First-principles data

| crystal | space group | theory | remark | result | measured |
|---|---|---|---|---|---|
| CaLaScO4 | I4mm | SevenNet-l3i5 (machine-learned potential) | without LO-TO splitting | top optical phonon 687 cm-1 | - |
| H1 In1 O2 | Pmn2$_{1}$ | r2SCAN+D4 | - | computed smallest direct gap 2.601 eV | optical gap = 3.7 eV (at an unstated temperature, by diffuse reflectance, on a powder) |